formula & symmetry & case & experiment & functional & remark & result \\
\hline
rhombohedral magnesium hafnate (MgHfO3) & No. 148 & - & - & HSE06 & - & calculated smallest direct gap 6.327 eV \\
cubic Nb3AsN & No. 221 & - & - & PBEsol & - & density of states within about 0.2 eV of the Fermi level 0.346 states/eV per atom; shear modulus (Hill average) 85.69 GPa; Young's modulus (Hill average) 227.8 GPa; elastic constant C11 442.3 GPa; elastic constant C12 112.6 GPa; elastic constant C44 53.52 GPa \\
trigonal Ba2ZnH6 & No. 164 & - & - & DSH & - & calculated band gap 3.25 eV \\
GaTeH & P-1 & - & - & LDA & - & volume 22.7 Å³/atom \\
tetragonal Cd5OTe4 & No. 119 & - & - & PET-OMAD-S (machine-learned potential) & without LO-TO splitting & top optical phonon 283 cm-1 \\
trigonal CsZnBiBr6 & No. 149 & - & - & PBEsol & - & shear modulus (Hill average) 4.70 GPa; Young's modulus (Hill average) 12.65 GPa; elastic constant C11 24.47 GPa; elastic constant C12 13.35 GPa; elastic constant C13 9.92 GPa \\
orthorhombic In4AlSb5 & No. 44 & - & - & PBEsol & - & energy of formation -0.08 eV/atom \\
hexagonal RbInPH & No. 186 & - & - & r2SCAN+D3(BJ) & doubtful: it includes the strain energy of another functional's geometry & energy of formation -0.43 eV/atom \\
monoclinic TlAu2Sb & No. 6 & - & - & rMS-RPBEl & - & volume 22.7 Å³/atom \\
tetragonal PbCd4SeTe4 & No. 139 & - & - & PET-MAD-S 1.6 (machine-learned potential) & - & bulk modulus 49 GPa \\
rhombohedral Ge5Si3 & No. 160 & - & - & r²SCAN & without LO-TO splitting & top optical phonon 409 cm-1 \\
tetragonal Ca3W2N6 & No. 139 & - & - & r²SCAN & - & volume 13.5 Å³/atom \\
monoclinic BaAs2P & No. 12 & - & - & SCAN & doubtful: it includes the strain energy of another functional's geometry & energy of formation -0.77 eV/atom \\
monoclinic CoGe2I6 & No. 12 & - & - & SCAN+rVV10 & doubtful: the run may have ended in a false, metastable or unconverged electronic or spin state & largest spin moment on one atom 2.375 μB \\
ZnCdSn3O8 & Cm & +0.5% uniaxial strain along [010] & - & PBEsol+U & - & calculated band gap 1.38 eV \\
tetragonal HfZr4Cu & No. 123 & - & - & PBEsol & doubtful & Drude plasma energy (along c) 3.192 eV \\
rhombohedral SrAlInSnO6 & No. 146 & - & - & PBEsol & - & volume 14.4 Å³/atom \\
monoclinic zinc metavanadate (ZnV2O6) & No. 5 & +5.4% shear, axes [010] and [001] & unstrained ZnV2O6 (C2/m): smallest direct gap = 2.6 eV (powder, diffuse reflectance) & N12-SX & - & calculated smallest direct gap 4.108 eV \\
rhombohedral Co3IrSb4Te4 & No. 146 & - & - & SCAN & doubtful: it includes the strain energy of another functional's geometry & energy of formation -0.26 eV/atom \\
orthorhombic RbNa2AgSO & No. 31 & - & - & PBE0+SOC & - & calculated band gap 3.46 eV \\
tetragonal NbWO4 & No. 113 & - & - & PBEsol & - & elastic constant C33 392.9 GPa; elastic constant C44 110.6 GPa; Poisson's ratio (Hill average) 0.307; longitudinal speed of sound in a polycrystal 7.187 km/s; transverse speed of sound in a polycrystal 3.795 km/s; elastic Debye temperature 561.6 K \\
rhombohedral InAlPSb & No. 160 & (0001) biaxial strain, ε = -2.4% & - & SCAN & - & density of states within about 0.2 eV of the Fermi level 0.094 states/eV per atom \\
Ca2PbBr6 & C2/m & +2.4% biaxial strain in the (001) plane & - & rVV10 & - & volume 34.5 Å³/atom \\
tetragonal SrAg2PtGe & No. 107 & - & - & PET-OMat-S (machine-learned potential) & - & elastic constant C44 25.48 GPa; Poisson's ratio (Hill average) 0.357; longitudinal speed of sound in a polycrystal 3.337 km/s; transverse speed of sound in a polycrystal 1.573 km/s; elastic Debye temperature 188.0 K \\
ZrMo3CN & Imm2 & - & - & PBEsol & without LO-TO splitting & top optical phonon 674 cm-1 \\
WSeTe & C2/m & -3% biaxial strain in the (100) plane & - & optB88-vdW & - & density of states within about 0.2 eV of the Fermi level 0.299 states/eV per atom; energy relative to the unstrained cell 26.30 meV/atom; mean in-plane stress, positive in tension -5.766 GPa \\
orthorhombic Ru2RhAl3 & No. 65 & - & - & HISS+SOC & - & calculated band gap 0.00 eV \\
rhombohedral CsRb2Au3P2 & No. 166 & - & - & PBEsol & doubtful & mean electron mass 0.31 m_e \\
monoclinic Cd3ZnS3Te & No. 6 & (010) biaxial strain, ε = +1% & - & MN15-L & - & calculated band gap 1.13 eV \\
orthorhombic TiZn & No. 65 & - & - & r²SCAN & - & calculated band gap 0.00 eV \\
tetragonal Sc6IrRu3Tl2 & No. 107 & - & - & PET-OMat-S (machine-learned potential) & - & volume 18.8 Å³/atom \\
orthorhombic TiCoSi & No. 62 & - & - & PBEsol & - & bulk modulus 197 GPa \\